Computed values

DFT-r2SCAN gives ZrWNb2 (Fm-3m) a volume of 18.2 Å³ per atom.

MACE-MPA-0+D3(BJ) (machine-learned potential) gives ordered In₀.₇₅Ga₀.₂₅Te (R3m, rhombohedral) a volume of 33.8 Å³ per atom.

DFT-PBEsol predicts that MnCoSi2 (P4/mmm) has a volume of 10.4 Å³ per atom.

DFT-PBEsol gives Mg₄Zn₂S₃Se₃ (P3m1, trigonal) a volume of 23.1 Å³ per atom.

DFT-r2SCAN predicts that Na2BaS2 (P-3m1) has a volume of 27.0 Å³ per atom.

Experiment gives CdHgO2 (C2/m) a volume of 15.04 Å³/atom (diffraction). DFT (LDA) gives CdHgO2 (Pmmn) a volume of 13.1 Å³ per atom.

Experimentally, unstrained KTaO3 (Pm-3m) has a volume of 12.69 Å³/atom (298 K, diffraction). SevenNet-l3i5 (machine-learned potential) gives cubic potassium tantalum oxide (-1.2% uniaxial strain along [001]) a volume of 13.0 Å³ per atom.

As measured, SrZn2 (Imma) has a volume of 24.28 Å³/atom (diffraction). vdW-DF-C09 predicts that SrZn₂ (I4₁/amd, tetragonal) has a volume of 24.0 Å³ per atom.

Experimentally, AlYO3 (P63/mmc) has a volume of 12.34 Å³/atom (diffraction). B3LYP gives AlYO3 (P21/m) a volume of 15.0 Å³ per atom.

DFT-PBEsol gives magnesium selenide (R3m, rhombohedral) (+2% uniaxial strain along [1-100]) a volume of 26.3 Å³ per atom.

DFT (LDA) predicts that In2SbN (P-4m2) has a volume of 23.4 Å³ per atom.

DFT-r2SCAN predicts that In5PAs3Sb (R3m) has a volume of 29.2 Å³ per atom.